HgAs4 (space group P212121), temperature: 300 by r2SCAN -> highest principal lattice thermal conductivity (LTC) at 300 K from an r2SCAN phonon BTE calculation 0.75 W/m·K, κ_L (avg., isotopically pure, 300 K, r2SCAN-BTE) 0.65 W/m·K, four-phonon (4ph) share of scattering among the phonons responsible for heat transport at 300 K from the Peierls–Boltzmann equation in r2SCAN 24.5 %, mean free path above which phonons carry half of the heat at 300 K (Boltzmann transport, r²SCAN) 37.0 nm, κ_lat along the a axis at 300 K from the phonon Boltzmann equation in r2SCAN 0.57 W/m·K, lattice thermal cond. κ_latt ∥ b (T = 300 K, r2SCAN, Boltzmann eq.) 0.75 W/m·K
Zn6TlNaK2O8 (space group P21), temperature: 300 by r2SCAN -> highest principal lattice thermal conductivity (LTC) at 300 K from an r2SCAN phonon BTE calculation 1.38 W/m·K, κ_L (avg., isotopically pure, 300 K, r2SCAN-BTE) 1.11 W/m·K, four-phonon (4ph) share of scattering among the phonons responsible for heat transport at 300 K from the Peierls–Boltzmann equation in r2SCAN 12.1 %, mean free path above which phonons carry half of the heat at 300 K (Boltzmann transport, r²SCAN) 7.9 nm, κ_lat along the a axis at 300 K from the phonon Boltzmann equation in r2SCAN 0.85 W/m·K, lattice thermal cond. κ_latt ∥ b (T = 300 K, r2SCAN, Boltzmann eq.) 1.12 W/m·K
RhFe3YAs12 (space group R-3), temperature: 300 by r2SCAN -> highest principal lattice thermal conductivity (LTC) at 300 K from an r2SCAN phonon BTE calculation 1.80 W/m·K, κ_L (avg., isotopically pure, 300 K, r2SCAN-BTE) 1.76 W/m·K, four-phonon (4ph) share of scattering among the phonons responsible for heat transport at 300 K from the Peierls–Boltzmann equation in r2SCAN 16.4 %, mean free path above which phonons carry half of the heat at 300 K (Boltzmann transport, r²SCAN) 3.4 nm, κ_lat along the a axis at 300 K from the phonon Boltzmann equation in r2SCAN 1.72 W/m·K, lattice thermal cond. κ_latt ∥ b (T = 300 K, r2SCAN, Boltzmann eq.) 1.72 W/m·K
CuLiAsP3 (space group P21), temperature: 300 by r2SCAN+rVV10 -> highest principal lattice thermal conductivity (LTC) at 300 K from an r2SCAN phonon BTE calculation 5.21 W/m·K, κ_L (avg., isotopically pure, 300 K, r2SCAN-BTE) 4.24 W/m·K, four-phonon (4ph) share of scattering among the phonons responsible for heat transport at 300 K from the Peierls–Boltzmann equation in r2SCAN 5.2 %, mean free path above which phonons carry half of the heat at 300 K (Boltzmann transport, r²SCAN) 64.9 nm, κ_lat along the a axis at 300 K from the phonon Boltzmann equation in r2SCAN 3.00 W/m·K, lattice thermal cond. κ_latt ∥ b (T = 300 K, r2SCAN, Boltzmann eq.) 4.57 W/m·K
La2MoO6 (space group I41/acd) by r2SCAN -> highest principal lattice thermal conductivity (LTC) at 300 K from an r2SCAN phonon BTE calculation 3.46 W/m·K
NbPO2N2 (space group I41md), temperature: 300 by r2SCAN -> highest principal lattice thermal conductivity (LTC) at 300 K from an r2SCAN phonon BTE calculation 23.29 W/m·K, κ_L (avg., isotopically pure, 300 K, r2SCAN-BTE) 20.14 W/m·K, four-phonon (4ph) share of scattering among the phonons responsible for heat transport at 300 K from the Peierls–Boltzmann equation in r2SCAN 3.0 %, mean free path above which phonons carry half of the heat at 300 K (Boltzmann transport, r²SCAN) 64.2 nm, κ_lat along the a axis at 300 K from the phonon Boltzmann equation in r2SCAN 18.52 W/m·K, lattice thermal cond. κ_latt ∥ b (T = 300 K, r2SCAN, Boltzmann eq.) 18.52 W/m·K
half-Heusler NiTiGe (space group F-43m), temperature: 300, grain: 20 by r2SCAN+rVV10 -> highest principal lattice thermal conductivity (LTC) at 300 K from an r2SCAN phonon BTE calculation 26.82 W/m·K, κ_L (avg., isotopically pure, 300 K, r2SCAN-BTE) 30.93 W/m·K, four-phonon (4ph) share of scattering among the phonons responsible for heat transport at 300 K from the Peierls–Boltzmann equation in r2SCAN 3.6 %, mean free path above which phonons carry half of the heat at 300 K (Boltzmann transport, r²SCAN) 50.6 nm, κ_lat along the a axis at 300 K from the phonon Boltzmann equation in r2SCAN 26.82 W/m·K, lattice thermal cond. κ_latt ∥ b (T = 300 K, r2SCAN, Boltzmann eq.) 26.82 W/m·K
ZrCl2 (space group P63/mmc), temperature: 300 by r2SCAN+rVV10 -> highest principal lattice thermal conductivity (LTC) at 300 K from an r2SCAN phonon BTE calculation 36.16 W/m·K, κ_L (avg., isotopically pure, 300 K, r2SCAN-BTE) 26.97 W/m·K, four-phonon (4ph) share of scattering among the phonons responsible for heat transport at 300 K from the Peierls–Boltzmann equation in r2SCAN 4.0 %, mean free path above which phonons carry half of the heat at 300 K (Boltzmann transport, r²SCAN) 63.6 nm, κ_lat along the a axis at 300 K from the phonon Boltzmann equation in r2SCAN 36.16 W/m·K, lattice thermal cond. κ_latt ∥ b (T = 300 K, r2SCAN, Boltzmann eq.) 36.16 W/m·K
Sn3Co4LaSb9 (space group R3) by r2SCAN+rVV10 -> highest principal lattice thermal conductivity (LTC) at 300 K from an r2SCAN phonon BTE calculation 4.47 W/m·K
PbK4Ge3 (space group I-4) by r2SCAN -> highest principal lattice thermal conductivity (LTC) at 300 K from an r2SCAN phonon BTE calculation 0.32 W/m·K
Ru2Ba7O12 (space group P21212), temperature: 300 by r2SCAN (remark: without scattering by spins) -> highest principal lattice thermal conductivity (LTC) at 300 K from an r2SCAN phonon BTE calculation 1.53 W/m·K, κ_L (avg., isotopically pure, 300 K, r2SCAN-BTE) 1.32 W/m·K, κ_lat along the a axis at 300 K from the phonon Boltzmann equation in r2SCAN 1.53 W/m·K, lattice thermal cond. κ_latt ∥ b (T = 300 K, r2SCAN, Boltzmann eq.) 1.26 W/m·K, c-axis lattice thermal conductivity at 300 K from the Boltzmann transport equation with r2SCAN 1.17 W/m·K
BaLiN (space group Pca21), temperature: 300 by r2SCAN+rVV10 -> highest principal lattice thermal conductivity (LTC) at 300 K from an r2SCAN phonon BTE calculation 5.40 W/m·K, κ_L (avg., isotopically pure, 300 K, r2SCAN-BTE) 2.75 W/m·K, four-phonon (4ph) share of scattering among the phonons responsible for heat transport at 300 K from the Peierls–Boltzmann equation in r2SCAN 7.0 %, mean free path above which phonons carry half of the heat at 300 K (Boltzmann transport, r²SCAN) 7.1 nm, κ_lat along the a axis at 300 K from the phonon Boltzmann equation in r2SCAN 1.27 W/m·K, lattice thermal cond. κ_latt ∥ b (T = 300 K, r2SCAN, Boltzmann eq.) 5.40 W/m·K
Pt4Cu2SiB2S10 (space group P2221) by r2SCAN -> highest principal lattice thermal conductivity (LTC) at 300 K from an r2SCAN phonon BTE calculation 18.53 W/m·K
TaK2SbO6 (space group R3) by r2SCAN -> highest principal lattice thermal conductivity (LTC) at 300 K from an r2SCAN phonon BTE calculation 5.99 W/m·K
Ag2GeTe3 (space group Cmc21), temperature: 300 by r2SCAN+rVV10 -> highest principal lattice thermal conductivity (LTC) at 300 K from an r2SCAN phonon BTE calculation 0.50 W/m·K, κ_L (avg., isotopically pure, 300 K, r2SCAN-BTE) 0.49 W/m·K, four-phonon (4ph) share of scattering among the phonons responsible for heat transport at 300 K from the Peierls–Boltzmann equation in r2SCAN 28.4 %, mean free path above which phonons carry half of the heat at 300 K (Boltzmann transport, r²SCAN) 7.6 nm, κ_lat along the a axis at 300 K from the phonon Boltzmann equation in r2SCAN 0.49 W/m·K, lattice thermal cond. κ_latt ∥ b (T = 300 K, r2SCAN, Boltzmann eq.) 0.47 W/m·K
RhNaGeO4 (space group P21/m), temperature: 300 by r2SCAN -> highest principal lattice thermal conductivity (LTC) at 300 K from an r2SCAN phonon BTE calculation 18.10 W/m·K, κ_L (avg., isotopically pure, 300 K, r2SCAN-BTE) 12.29 W/m·K, four-phonon (4ph) share of scattering among the phonons responsible for heat transport at 300 K from the Peierls–Boltzmann equation in r2SCAN 14.6 %, mean free path above which phonons carry half of the heat at 300 K (Boltzmann transport, r²SCAN) 27.2 nm, κ_lat along the a axis at 300 K from the phonon Boltzmann equation in r2SCAN 18.09 W/m·K, lattice thermal cond. κ_latt ∥ b (T = 300 K, r2SCAN, Boltzmann eq.) 15.67 W/m·K
TaAlO4 (space group I41md), temperature: 300 by r2SCAN -> highest principal lattice thermal conductivity (LTC) at 300 K from an r2SCAN phonon BTE calculation 11.04 W/m·K, κ_L (avg., isotopically pure, 300 K, r2SCAN-BTE) 10.92 W/m·K, four-phonon (4ph) share of scattering among the phonons responsible for heat transport at 300 K from the Peierls–Boltzmann equation in r2SCAN 4.1 %, mean free path above which phonons carry half of the heat at 300 K (Boltzmann transport, r²SCAN) 40.2 nm, κ_lat along the a axis at 300 K from the phonon Boltzmann equation in r2SCAN 11.04 W/m·K, lattice thermal cond. κ_latt ∥ b (T = 300 K, r2SCAN, Boltzmann eq.) 11.04 W/m·K; vs observed: TaAlO4 (C2/m): thermal conductivity 3.9 W/(m K) (polycrystal, 94.5% dense, 298 K, laser flash with DSC heat capacity)
CdPbSiSe4 (space group Fdd2), temperature: 300 by r2SCAN+rVV10 -> highest principal lattice thermal conductivity (LTC) at 300 K from an r2SCAN phonon BTE calculation 0.52 W/m·K, κ_L (avg., isotopically pure, 300 K, r2SCAN-BTE) 0.44 W/m·K, four-phonon (4ph) share of scattering among the phonons responsible for heat transport at 300 K from the Peierls–Boltzmann equation in r2SCAN 14.3 %, mean free path above which phonons carry half of the heat at 300 K (Boltzmann transport, r²SCAN) 41.4 nm, κ_lat along the a axis at 300 K from the phonon Boltzmann equation in r2SCAN 0.41 W/m·K, lattice thermal cond. κ_latt ∥ b (T = 300 K, r2SCAN, Boltzmann eq.) 0.40 W/m·K
IrPS (space group Pmn21), temperature: 300 by r2SCAN -> highest principal lattice thermal conductivity (LTC) at 300 K from an r2SCAN phonon BTE calculation 73.69 W/m·K, κ_L (avg., isotopically pure, 300 K, r2SCAN-BTE) 56.30 W/m·K, four-phonon (4ph) share of scattering among the phonons responsible for heat transport at 300 K from the Peierls–Boltzmann equation in r2SCAN 2.0 %, mean free path above which phonons carry half of the heat at 300 K (Boltzmann transport, r²SCAN) 209.4 nm, κ_lat along the a axis at 300 K from the phonon Boltzmann equation in r2SCAN 73.69 W/m·K, lattice thermal cond. κ_latt ∥ b (T = 300 K, r2SCAN, Boltzmann eq.) 39.43 W/m·K
NbTiCsO5 (space group Pnma), temperature: 300 by r2SCAN+rVV10 -> highest principal lattice thermal conductivity (LTC) at 300 K from an r2SCAN phonon BTE calculation 4.96 W/m·K, κ_L (avg., isotopically pure, 300 K, r2SCAN-BTE) 2.69 W/m·K, four-phonon (4ph) share of scattering among the phonons responsible for heat transport at 300 K from the Peierls–Boltzmann equation in r2SCAN 6.8 %, mean free path above which phonons carry half of the heat at 300 K (Boltzmann transport, r²SCAN) 8.0 nm, κ_lat along the a axis at 300 K from the phonon Boltzmann equation in r2SCAN 1.97 W/m·K, lattice thermal cond. κ_latt ∥ b (T = 300 K, r2SCAN, Boltzmann eq.) 4.96 W/m·K
SnZnBeGeP4 (space group I-4), temperature: 300 by r2SCAN -> highest principal lattice thermal conductivity (LTC) at 300 K from an r2SCAN phonon BTE calculation 28.80 W/m·K, κ_L (avg., isotopically pure, 300 K, r2SCAN-BTE) 31.33 W/m·K, four-phonon (4ph) share of scattering among the phonons responsible for heat transport at 300 K from the Peierls–Boltzmann equation in r2SCAN 5.8 %, mean free path above which phonons carry half of the heat at 300 K (Boltzmann transport, r²SCAN) 388.2 nm, κ_lat along the a axis at 300 K from the phonon Boltzmann equation in r2SCAN 28.80 W/m·K, lattice thermal cond. κ_latt ∥ b (T = 300 K, r2SCAN, Boltzmann eq.) 28.80 W/m·K
In3O3N (space group R-3m), temperature: 300 by r2SCAN -> highest principal lattice thermal conductivity (LTC) at 300 K from an r2SCAN phonon BTE calculation 20.56 W/m·K, κ_L (avg., isotopically pure, 300 K, r2SCAN-BTE) 19.33 W/m·K, four-phonon (4ph) share of scattering among the phonons responsible for heat transport at 300 K from the Peierls–Boltzmann equation in r2SCAN 6.4 %, mean free path above which phonons carry half of the heat at 300 K (Boltzmann transport, r²SCAN) 215.0 nm, κ_lat along the a axis at 300 K from the phonon Boltzmann equation in r2SCAN 18.68 W/m·K, lattice thermal cond. κ_latt ∥ b (T = 300 K, r2SCAN, Boltzmann eq.) 18.68 W/m·K
TaAgLi2Te4 (space group P-42m), temperature: 300 by r2SCAN -> highest principal lattice thermal conductivity (LTC) at 300 K from an r2SCAN phonon BTE calculation 2.89 W/m·K, κ_L (avg., isotopically pure, 300 K, r2SCAN-BTE) 1.86 W/m·K, 4ph share of heat-carrying phonon scattering at T = 300 K in r2SCAN 40 %, mean free path above which phonons carry half of the heat at 300 K (Boltzmann transport, r²SCAN) 68.7 nm, κ_lat along the a axis at 300 K from the phonon Boltzmann equation in r2SCAN 1.32 W/m·K, lattice thermal cond. κ_latt ∥ b (T = 300 K, r2SCAN, Boltzmann eq.) 1.32 W/m·K
EuCaB12O8N8 (space group C2), temperature: 300 by r2SCAN (remark: without scattering by spins) -> highest principal lattice thermal conductivity (LTC) at 300 K from an r2SCAN phonon BTE calculation 17.21 W/m·K, κ_L (avg., isotopically pure, 300 K, r2SCAN-BTE) 10.18 W/m·K, κ_lat along the a axis at 300 K from the phonon Boltzmann equation in r2SCAN 4.23 W/m·K, lattice thermal cond. κ_latt ∥ b (T = 300 K, r2SCAN, Boltzmann eq.) 17.21 W/m·K, c-axis lattice thermal conductivity at 300 K from the Boltzmann transport equation with r2SCAN 2.07 W/m·K
K2LiVO4 (space group C2/m) by r2SCAN -> highest principal lattice thermal conductivity (LTC) at 300 K from an r2SCAN phonon BTE calculation 1.32 W/m·K
KF (space group P63/mmc), temperature: 300 by r2SCAN -> highest principal lattice thermal conductivity (LTC) at 300 K from an r2SCAN phonon BTE calculation 4.20 W/m·K, κ_L (avg., isotopically pure, 300 K, r2SCAN-BTE) 4.12 W/m·K, 4ph share of heat-carrying phonon scattering at T = 300 K in r2SCAN 21 %, mean free path above which phonons carry half of the heat at 300 K (Boltzmann transport, r²SCAN) 8.1 nm, κ_lat along the a axis at 300 K from the phonon Boltzmann equation in r2SCAN 4.05 W/m·K, lattice thermal cond. κ_latt ∥ b (T = 300 K, r2SCAN, Boltzmann eq.) 4.05 W/m·K; vs observed: KF (Fm-3m): thermal conductivity 7.1 W/(m K) (293 K)
ordered Ga0.25Al0.75N (space group I-42m), temperature: 300 by r2SCAN -> highest principal lattice thermal conductivity (LTC) at 300 K from an r2SCAN phonon BTE calculation 109.47 W/m·K, κ_L (avg., isotopically pure, 300 K, r2SCAN-BTE) 111.93 W/m·K, four-phonon (4ph) share of scattering among the phonons responsible for heat transport at 300 K from the Peierls–Boltzmann equation in r2SCAN 1.5 %, mean free path above which phonons carry half of the heat at 300 K (Boltzmann transport, r²SCAN) 278.8 nm, κ_lat along the a axis at 300 K from the phonon Boltzmann equation in r2SCAN 109.47 W/m·K, lattice thermal cond. κ_latt ∥ b (T = 300 K, r2SCAN, Boltzmann eq.) 109.47 W/m·K
Be2B2O5 (space group Cm), temperature: 300 by r2SCAN -> highest principal lattice thermal conductivity (LTC) at 300 K from an r2SCAN phonon BTE calculation 178.11 W/m·K, κ_L (avg., isotopically pure, 300 K, r2SCAN-BTE) 107.98 W/m·K, four-phonon (4ph) share of scattering among the phonons responsible for heat transport at 300 K from the Peierls–Boltzmann equation in r2SCAN 2.0 %, mean free path above which phonons carry half of the heat at 300 K (Boltzmann transport, r²SCAN) 121.7 nm, κ_lat along the a axis at 300 K from the phonon Boltzmann equation in r2SCAN 78.14 W/m·K, lattice thermal cond. κ_latt ∥ b (T = 300 K, r2SCAN, Boltzmann eq.) 178.11 W/m·K
AlBe2LiS4 (space group Pna21) by r2SCAN -> highest principal lattice thermal conductivity (LTC) at 300 K from an r2SCAN phonon BTE calculation 28.93 W/m·K
Pt3Mg2O8 (space group P63mc), temperature: 300 by r2SCAN -> highest principal lattice thermal conductivity (LTC) at 300 K from an r2SCAN phonon BTE calculation 23.83 W/m·K, κ_L (avg., isotopically pure, 300 K, r2SCAN-BTE) 18.50 W/m·K, four-phonon (4ph) share of scattering among the phonons responsible for heat transport at 300 K from the Peierls–Boltzmann equation in r2SCAN 3.3 %, mean free path above which phonons carry half of the heat at 300 K (Boltzmann transport, r²SCAN) 97.2 nm, κ_lat along the a axis at 300 K from the phonon Boltzmann equation in r2SCAN 23.83 W/m·K, lattice thermal cond. κ_latt ∥ b (T = 300 K, r2SCAN, Boltzmann eq.) 23.83 W/m·K
CdZnTeS (space group R3m), temperature: 300 by r2SCAN -> highest principal lattice thermal conductivity (LTC) at 300 K from an r2SCAN phonon BTE calculation 11.33 W/m·K, κ_L (avg., isotopically pure, 300 K, r2SCAN-BTE) 10.70 W/m·K, four-phonon (4ph) share of scattering among the phonons responsible for heat transport at 300 K from the Peierls–Boltzmann equation in r2SCAN 21.9 %, mean free path above which phonons carry half of the heat at 300 K (Boltzmann transport, r²SCAN) 147.6 nm, κ_lat along the a axis at 300 K from the phonon Boltzmann equation in r2SCAN 11.33 W/m·K, lattice thermal cond. κ_latt ∥ b (T = 300 K, r2SCAN, Boltzmann eq.) 11.33 W/m·K
TiBe2La2O7 (space group P-421m), temperature: 300 by r2SCAN -> highest principal lattice thermal conductivity (LTC) at 300 K from an r2SCAN phonon BTE calculation 4.95 W/m·K, κ_L (avg., isotopically pure, 300 K, r2SCAN-BTE) 4.94 W/m·K, four-phonon (4ph) share of scattering among the phonons responsible for heat transport at 300 K from the Peierls–Boltzmann equation in r2SCAN 5.5 %, mean free path above which phonons carry half of the heat at 300 K (Boltzmann transport, r²SCAN) 70.1 nm, κ_lat along the a axis at 300 K from the phonon Boltzmann equation in r2SCAN 4.95 W/m·K, lattice thermal cond. κ_latt ∥ b (T = 300 K, r2SCAN, Boltzmann eq.) 4.95 W/m·K